| Formula | Space group | System | lab value | Theory | Remark | Result |
|---|---|---|---|---|---|---|
| monoclinic ordered CuGaS0.5Te1.5 | C2, #5 | - | - | RS-DDH | - | computed largest eigenvalue gap in the neighborhood of the Fermi level 1.167 eV; computed gap between the highest occupied and lowest unoccupied levels 1.167 eV |
| monoclinic ordered In0.125Ga0.25Al0.625As | Cm, #8 | neutral aluminum-site vacancy (site 2 of 5), cell size N_atoms = 32 | - | M05-2X | doubtful: the moment doesn't fit the electron count, so bands are partly filled on this k-mesh | computed largest eigenvalue gap in the neighborhood of the Fermi level 0.845 eV; computed gap between the highest occupied and lowest unoccupied levels 0.000 eV; total magnetization of the cell 1.5 Bohr magnetons; largest local spin magnetic moment μ_spin 0.365 Bohr magnetons |
| monoclinic rubidium thallium cadmium selenide RbTlCdSe2 | C2/m, #12 | lead substitutional on thallium, 16.7% Pb doping | - | hybrid DFT (HSE06) | - | computed largest eigenvalue gap in the neighborhood of the Fermi level 1.714 eV; computed gap between the highest occupied and lowest unoccupied levels 0.000 eV |
| Sr8AuAs5 | I-4 | La substituting for Sr (site 2 of 2), 1 in 16 | - | hybrid DFT (HSE06) | - | computed largest eigenvalue gap in the neighborhood of the Fermi level 0.936 eV; computed gap between the highest occupied and lowest unoccupied levels 0.261 eV; total magnetization of the cell 1 Bohr magnetons |
| tetragonal Y2VAsO8 | I-4m2, #119 | neutral interstitial oxygen, cell size N_atoms = 36 | - | hybrid DFT (HSE06) | - | computed largest eigenvalue gap in the neighborhood of the Fermi level 4.561 eV; computed gap between the highest occupied and lowest unoccupied levels 4.561 eV |
| monoclinic BaCoSO | P2_1/m, #11 | arsenic substitutional on sulfur, 1 in every 8 substituted | undoped BaCoSO (Cmcm): band gap 1.3 eV (single crystal, 295 K, optical conductivity from reflectance) | DFT (r2SCAN) | doubtful | computed largest eigenvalue gap in the neighborhood of the Fermi level 0.401 eV |
| orthorhombic ordered In0.5Ga0.375Al0.125N | Cmm2, #35 | - | - | DFT (r2SCAN) | - | computed largest eigenvalue gap in the neighborhood of the Fermi level 0.982 eV; computed gap between the highest occupied and lowest unoccupied levels 0.982 eV |
| phenacite-type germanium nitride | - | arsenic substitutional on nitrogen (site 2 of 2), 1 in every 24 substituted | - | DFT-PBEsol | - | computed largest eigenvalue gap in the neighborhood of the Fermi level 0.842 eV; computed gap between the highest occupied and lowest unoccupied levels 0.772 eV |
| triclinic SrHgAs2O7 | P-1, #2 | - | - | r2SCANh | - | computed largest eigenvalue gap in the neighborhood of the Fermi level 2.908 eV; computed gap between the highest occupied and lowest unoccupied levels 2.908 eV |
| tetragonal ordered Ga0.5Al0.5As0.5Sb0.5 | P-4m2, #115 | neutral copper interstitial, cell size N_atoms = 32 | - | HLE17 | - | computed largest eigenvalue gap in the neighborhood of the Fermi level 0.391 eV; computed gap between the highest occupied and lowest unoccupied levels 0.000 eV |
| cubic Sr4Al6O12S | I-43m, #217 | tin substitutional on aluminum, 1 in every 12 substituted | - | RS-DDH | - | computed largest eigenvalue gap in the neighborhood of the Fermi level 2.886 eV; computed gap between the highest occupied and lowest unoccupied levels 2.195 eV; total magnetization of the cell 1 Bohr magnetons; largest local spin magnetic moment μ_spin 0.121 Bohr magnetons |
| orthorhombic ordered Sc0.6In0.2Ga0.2N | Imm2, #44 | - | - | hybrid DFT (HSE06) | - | computed largest eigenvalue gap in the neighborhood of the Fermi level 2.131 eV; computed gap between the highest occupied and lowest unoccupied levels 2.131 eV |
| monoclinic HgGa2S2Se2 | C2, #5 | - | - | HSEsol | - | computed largest eigenvalue gap in the neighborhood of the Fermi level 2.047 eV; computed gap between the highest occupied and lowest unoccupied levels 2.047 eV |
| tetragonal sodium lithium tantalum sulfide Na2LiTaS4 | P-42m, #111 | neutral tantalum antisite on the lithium site, cell size N_atoms = 32 | - | DD-r2SCANH | doubtful | computed largest eigenvalue gap in the neighborhood of the Fermi level 3.607 eV |
| cubic CrSbSe | P2_13, #198 | neutral antimony antisite on the selenium site, cell size N_atoms = 24 | - | hybrid DFT (HSE06) | - | computed largest eigenvalue gap in the neighborhood of the Fermi level 0.388 eV; computed gap between the highest occupied and lowest unoccupied levels 0.000 eV; total magnetization of the cell 25 Bohr magnetons; largest local spin magnetic moment μ_spin 3.362 Bohr magnetons |
| In2GaAl3P6 | C2 | - | - | N12-SX | - | computed largest eigenvalue gap in the neighborhood of the Fermi level 2.441 eV; computed gap between the highest occupied and lowest unoccupied levels 2.441 eV |
| rhombohedral In6AlP6As | R3m, #160 | gallium substitutional on indium (site 1 of 6), 1 in every 18 substituted | - | HSE12 | - | computed largest eigenvalue gap in the neighborhood of the Fermi level 1.526 eV; computed gap between the highest occupied and lowest unoccupied levels 1.526 eV |
| InGaAl2N4 | C2/m | neutral Ga-on-In antisite, 32-atom cell | - | GW (G₀W₀@HSE06) | - | computed largest eigenvalue gap in the neighborhood of the Fermi level 3.623 eV; computed gap between the highest occupied and lowest unoccupied levels 3.623 eV |
| CaGa4O7 | C2/c | Ge substituting for O (site 1 of 4), 1 in 14 | - | hybrid DFT (HSE06) | - | computed largest eigenvalue gap in the neighborhood of the Fermi level 2.151 eV; computed gap between the highest occupied and lowest unoccupied levels 2.014 eV |
| epsilon-indium sulfide | - | aluminum substitutional on indium, 1 in every 12 substituted | undoped In2S3 (β, I41/amd): band gap 2.0 eV (direct) | DFT-PBEsol | - | computed largest eigenvalue gap in the neighborhood of the Fermi level 0.589 eV; computed gap between the highest occupied and lowest unoccupied levels 0.589 eV |
| trigonal HgZn2S2Se | P3m1, #156 | - | - | DFT (LDA) | - | computed largest eigenvalue gap in the neighborhood of the Fermi level 0.661 eV; computed gap between the highest occupied and lowest unoccupied levels 0.661 eV |
| CdZnSe2 | I-42d | - | CdZnSe2 (alloy, F-43m): band gap 2.1 eV (experimental value quoted from Adachi's 2009 compilation) | hybrid DFT (HSE06) | - | computed largest eigenvalue gap in the neighborhood of the Fermi level 1.823 eV; computed gap between the highest occupied and lowest unoccupied levels 1.823 eV |
| monoclinic KTeOF3 | P2_1, #4 | - | - | hybrid DFT (HSE06) | - | computed largest eigenvalue gap in the neighborhood of the Fermi level 6.009 eV; computed gap between the highest occupied and lowest unoccupied levels 6.009 eV |
| orthorhombic gallium aluminum arsenide Ga3Al4As7 | Imm2, #44 | - | - | HSE12 | - | computed largest eigenvalue gap in the neighborhood of the Fermi level 2.277 eV; computed gap between the highest occupied and lowest unoccupied levels 2.277 eV |